Measurements on CrVO4 (Cmcm) find a volume of 11.38 Å³/atom (diffraction).
Q: What does DFT (LDA) give for orthorhombic chromium vanadate (Cmmm)?
A: The volume per atom is 9 Å³ per atom.

Q: What does DFT-PBE give for monoclinic Fe1 K1 Te2 (C2/c) (+1.5% isotropic strain within the (010) plane)?
A: The unit-cell parameter a is 7.918 Å, the lattice constant b is 12.58 Å, the c is 6.021 Å, the volumetric mass density is 4.215 g/cc, the average distance from each atom to its closest neighbor is 2.831 Å and the minimum first-shell coordination distance d$_{min}$ of Fe is 2.549 Å.

Task: estimate the DFT-PBEsol result for monoclinic Ga5 In2 N2 Sb5 (Cm).
Answer: average distance from the N site to its 4 nearest neighbors 1.991 Å

Task: estimate the DFT (r2SCAN) result for tetragonal Cd1 Mn5 Se1 (P4/mmm).
Answer: DOS within ~0.4 eV of E$_{F}$ 0.670 states/eV per atom and largest single-site spin moment (m$_{max}$) 3.846 μB

Q: What does PBE+D3(BJ) give for tetragonal Ca3 Cl2 Ga2 O5 (I4/mmm) (under uniaxial strain of -1% in the [110] direction)?
A: The volume per atom is 14 Å³ per atom.

Task: estimate the DFT-PBE result for hexagonal C3 Ni1 Ta4 (P6$_{3}$/mmc).
Answer: unit-cell parameter a 3.131 Å and c 23.35 Å

Q: What does DFT (r2SCAN) give for cubic Fe1 Mn1 O6 Y2 (Fm$\bar{3}$m)?
A: The net magnetization is 0.7 μB/atom.

Q: What does SevenNet-0 (machine-learned potential) give for trigonal Hf3 La1 Li1 O9 Sr1 (P3m1)?
A: The volume per atom is 14 Å³ per atom.